hexagonal BiIn2 (P6_3/mmc), Bi_In^{0} center (14-fold site), in the indium-rich limit, using a cell of 36 atoms
functional: PET-MAD-S 1.6 (machine-learned potential)
E_form: 0.3 eV

Pt2Si (P-62m)
functional: r²SCAN
atomic volume: 15 Å³ per atom
measured: Pt2Si (I4/mmm): volume = 15.49 Å³/atom (diffraction)

SnTiS4, thin film exposing the (110) face, slab thickness of about 8 Å, surface indexed in the ordered cell
functional: HSE06
theoretical smallest direct gap: 1.403 eV

B2 TlMg, Tl_i^{0} center, calculated in a cell of 32 atoms
functional: r²SCAN
mean density of states in a window of roughly ±0.4 eV centred on E_F: 0.358 states/eV per atom

Sc3InN4 (P4/mmm), Si substituting for N (site 2 of 3), under -2.4% of biaxial strain in the (001) plane, 1 in 16
functional: PBE
lattice parameter a: 4.462 Å
lattice parameter c: 5.084 Å
mean distance between the dopant and its 6 nearest neighbours: 2.610 Å
atomic volume change ΔΩ/Ω_0: 9.282 %

orthorhombic ScGdSi2 (Amm2), V_Si^{0} center (site 1 of 2), 28-atom cell, μ_i = μ_i(pure element)
functional: PET-OMat-S (machine-learned potential)
E_form: 2.2 eV

triclinic AlGa6As6Sb (P1), Sb_Ga^{0} center (site 3 of 6), 28-atom cell, μ_i = μ_i(pure element)
functional: RPBE
remark: doubtful: it includes the strain energy of another functional's geometry
E_form: 2.9 eV

hexagonal IrMn3 (P6_3/mmc), (0001) surface, slab thickness = 4.0 Å
functional: LDA
remark: doubtful
γ_surf: 3.1 J m⁻²

wurtzite CdS, V_S^{0} center, calculated in a cell of 36 atoms
functional: HSE06@PBE
theoretical largest E_g near the Fermi energy: 2.479 eV
theoretical ε(lowest unoccupied) − ε(highest occupied): 2.479 eV
measured: undoped CdS (wurtzite, P63mc): band gap = 2.42 eV (at Γ)

Ni (Fm-3m), (001) surface, 12.1 Å film
functional: PBE
remark: doubtful: it includes the strain energy of another functional's geometry
γ_surf: 2.2 J m⁻²
measured: Ni (Fm-3m): mean surface energy = 2.28 J/m² (crystal-vapor)

rhombohedral ordered Hf0.2Ti0.8N (R-3m), C_N center (site 3 of 3), 6.67% C substitution
functional: AM05
mean density of states in a window of roughly ±0.4 eV centred on E_F: 0.393 states/eV per atom

B2 CsCl, (110) surface, slab thickness = 14.1 Å
functional: RPBE
theoretical smallest direct gap: 4.423 eV
measured: bulk CsCl (CsCl type, Pm-3m): band gap = 8.3 eV (mostly low-temperature values)

tetragonal SiS2, (110) surface, slab thickness = 6.0 Å
functional: PBE
valence band maximum below the vacuum level: 6.7 eV

MgHgF4 (Cmmm), neutral Li interstitial, under -0.8% of biaxial strain in the (100) plane ({110} on the underlying tetragonal axes), 24-atom cell, from the pure elements
functional: AM05
remark: doubtful: it includes the strain energy of another functional's geometry
E_form: -2.8 eV

face-centered cubic Tc, (001) surface, slab thickness = 3.9 Å
functional: PBE
theoretical E_g: 0.0 eV
measured: bulk Tc (hcp, P63/mmc): band gap = 0 eV (a metal, no gap)

orthorhombic GaIn3PSb3 (Amm2), V_P^{0} center, 32-atom cell, μ_i = μ_i(pure element)
functional: LDA
remark: doubtful: it includes the strain energy of another functional's geometry
E_form: 2.4 eV